Calculated properties

CdZnSeTe (R3m) | Stillinger-Weber (force field) | volume: 27.8 Å³/atom
WRuO4 (Cmmm), (100) surface, 10.2 Å film | r²SCAN | surface energy: 1.82 J/m2
silicon(IV) oxide (I-4) | BKS (force field) (remark: doubtful) | volume: 15.4 Å³/atom [observed: SiO2 (P3221): volume = 12.54 Å³/atom (diffraction)]
Pb5Sb (R32), neutral Pb-on-Sb antisite, 24-atom cell | SCAN | density of states within about 0.4 eV of the Fermi level: 0.521 states/eV per atom
CdSbS2Cl (Pnma) | r²SCAN+rVV10 | calculated widest gap near the Fermi level: 1.911 eV | calculated gap between filled and empty levels: 1.911 eV
HgZnSeTe (R3m), point defect Se_Hg⁰, 28-atom supercell, referenced to the pure elements | LDA (remark: doubtful) | formation energy: 1.10 eV
KCaCO3F (P-6m2), point defect Ba_K, substitution level 1/4 | PBEsol (remark: doubtful: it includes the strain energy of another functional's geometry) | substitution energy: 0.72 eV
Sn2Ge2S7Se (P3m1) | PET-OMAD-S+D3(BJ) (machine-learned potential) | elastic constant C44: 15.36 GPa | highest zone-centre vibration of the computed cell: 378.1 cm⁻¹ | energy of mixing from Sn4S7Se and Ge4S7Se in the P3m1 structure: 34.08 meV/atom
Sn2S3Se (C2/m), sheet, 1 ML | PET-OMAD-S+D3(BJ) (machine-learned potential) | cleavage energy: 0.50 J/m2
BaSrZrTiO6 (Pmmm) | PBE | electron effective mass: 0.64 m_e
double perovskite Ba2LiOsO6, point defect H_i⁰, 30-atom supercell, referenced to the pure elements | SevenNet-l3i5 (machine-learned potential) | formation energy: -0.48 eV
MgCdZnO3 (Imm2), (100) surface, 5.0 Å film | PBEsol | surface energy: 1.10 J/m2
GaScO3 (P3m1), sheet, 1 ML | PBE+D3(BJ) | cleavage energy: 0.70 J/m2
CeLaTe6 (Amm2), sheet, 1 ML | PBE+D3 | work function: 4.77 eV
Na2LiBi3S6 (C2/m) | PBE | elastic Debye temperature: 244.8 K
InGaAl2S6 (Cm) | PBE (remark: doubtful: it includes the strain energy of another functional's geometry) | energy of mixing from GaAlS3 and InAlS3 in the Cm structure: -22.85 meV/atom
NbSiC2 (P63mc), point defect Ga_Si, dopant: Ga, 25% | r²SCAN | density of states within about 0.4 eV of the Fermi level: 0.314 states/eV per atom
zinc-blende indium monophosphide (F-43m), (110) surface plane, 12.6 Å thick | PBE | mean distance to the nearest neighbour: 2.558 Å | distance between the film's outermost nuclei: 11.00 Å | shortest distance between two atoms: 2.539 Å
TaW2CN2 (Cm) | PBEsol (remark: doubtful: it includes the strain energy of another functional's geometry) | formation energy: -0.67 eV/atom
Hf2TiN3 (C2/m) | PBE | density of states within about 0.4 eV of the Fermi level: 0.370 states/eV per atom
Y2Sc2InN5 (I4/mmm), C substituting for N (next to 1 In, 4 Sc and 1 Y), 10% C | PBE (remark: doubtful: the moment doesn't fit the electron count, so bands are partly filled on this k-mesh) | net spin moment of the cell: 0.756 μB | largest spin moment on one atom: 0.317 μB
pyrite-type ruthenium(IV) sulfide (Pa-3) | r²SCAN | calculated widest gap near the Fermi level: 0.874 eV | calculated gap between filled and empty levels: 0.874 eV [observed: band gap = 1.3 eV (single crystal, optical)]
Bi4I3Br (Cm) | MACE-MPA-0+D3(BJ) (machine-learned potential) | shear modulus (Hill average): 6.90 GPa | Young's modulus (Hill average): 18.07 GPa | highest zone-centre vibration of the computed cell: 129.3 cm⁻¹ | energy of mixing from BiI and BiBr in the C2/m structure: 1.271 meV/atom | Poisson's ratio (Hill average): 0.310
In5Ga2P7 (Cm), point defect Sn_In (site 3 of 3), substitution level 1/10 | PBEsol | lattice constant a: 7.068 Å | lattice constant b: 28.42 Å | lattice constant c: 4.116 Å | mean distance from the doped site to its 4 nearest neighbours: 2.578 Å | change in volume per atom: 1.063 %
IrAl (P3m1), point defect Cd_Al (site 2 of 4), -3% biaxial strain in the (0001) plane, 1/16 doping | PBEsol | density of states within about 0.4 eV of the Fermi level: 0.555 states/eV per atom
Ga2PAs (P-4m2), (100) surface plane, 17.7 Å thick | PBEsol+D3 | ionization potential: 4.93 eV
zinc-blende SiGe | PW91 (remark: doubtful: it includes the strain energy of another functional's geometry) | energy of mixing from Si and Ge in the Fd-3m structure: 27.28 meV/atom
B1 zirconium(III) nitride, (001) surface plane, 18.2 Å thick | revPBE | work function: 2.04 eV [observed: ZrN (Fm-3m): work function = 3.9 eV]
ScInN2 (P4/mmm), (110) surface plane, 11.4 Å thick | r²SCAN | surface energy: 1.11 J/m2
ZrSi2 (Cmcm), neutral Zr vacancy, 30-atom cell | rSCAN | density of states within about 0.4 eV of the Fermi level: 0.230 states/eV per atom
MoSTe (R3m), sheet, 1 ML | r²SCAN+D3(BJ) | cleavage energy: 0.53 J/m2
Ti2TaNbAl12 (Pmmm), point defect V_Al⁰ (site 6 of 6), 32-atom simulation cell | r²SCAN | density of states within about 0.4 eV of the Fermi level: 0.420 states/eV per atom